Computed values

GGA-PBE gives chalcopyrite CuInTe₂ a second-order elastic constant C33 of 58.8 GPa, a second-order elastic constant C44 of 26.5 GPa and a second-order elastic constant C66 of 27.0 GPa.
When HfV2 (Fd-3m) is measured, the C44 is 17 GPa (200 K, sound velocity). PBE0 predicts that cubic Laves phase HfV₂ has a second-order elastic constant C33 of 226 GPa, a second-order elastic constant C44 of 62.3 GPa and a second-order elastic constant C66 of 81.0 GPa.